Calculated properties

stolzite (WPbO$_4$) was studied in HSE, where its calculated bandgap energy equals 4.42 eV. Experimentally, it has an optical gap of 3.8 eV (Urbach fit of room-temperature absorption edge).
KBO$_2$ (space group R$\bar{3}$c) was studied in HSE, where its calculated bandgap energy equals 5.98 eV.
Within GW (G0W0 from r2SCAN), BiBO$_3$ (space group P2$_1$/c) (start: r²SCAN) is found to have a calculated bandgap energy of 5.13 eV.
Within HSE, HoBi7Zn16V8O48 (space group P1) (remark: 4f levels left out) is found to have a calculated bandgap energy of 4.06 eV.
Cd2AuAlS4 (space group Fmm2) was studied in r²SCAN, where its calculated bandgap energy equals 1.85 eV.
Within r2SCANh, BeZn$_7$Cu$_{16}$Ge$_8$S$_{32}$ (space group P$\bar{4}$2m) is found to have a calculated bandgap energy of 1.54 eV.
Within HSEsol, In$_8$Sc$_7$LaSe$_{16}$ (space group C2/m) is found to have a calculated bandgap energy of 0.47 eV.
AgSi$_{15}$C$_{16}$ (space group I$\bar{4}$3m) was studied in HSE, where its calculated bandgap energy equals 1.12 eV.
CsAsBr4 (space group P-1) was studied in HSE, where its calculated bandgap energy equals 3.45 eV.
Within DD-RSH-CAM with spin-orbit coupling, rhombohedral Sn$_2$K$_2$O$_3$ (space group R$\bar{3}$m) is found to have a calculated bandgap energy of 2.21 eV.
Within HSE, PdMg$_7$Cu$_{16}$Ge$_8$Te$_{32}$ (space group I$\bar{4}$2m) is found to have a calculated bandgap energy of 0.00 eV.
Within an optimally tuned hybrid with spin-orbit coupling, Ag2MgSnSe4 (space group I-4) is found to have a calculated bandgap energy of 1.65 eV.
Within HSE, Zr24W7N48Te (space group Cm) is found to have a calculated bandgap energy of 2.62 eV.
Within HSE, Bi$_2$Ba$_5$O$_2$ (space group P4/mmm) is found to have a calculated bandgap energy of 0.71 eV.
Si$_{28}$C$_3$N (space group I$\bar{4}$3m) was studied in B3LYP, where its calculated bandgap energy equals 0.00 eV.
HfPrSbO$_6$ (space group P312) was studied in HSE (remark: 4f levels left out), where its calculated bandgap energy equals 5.18 eV.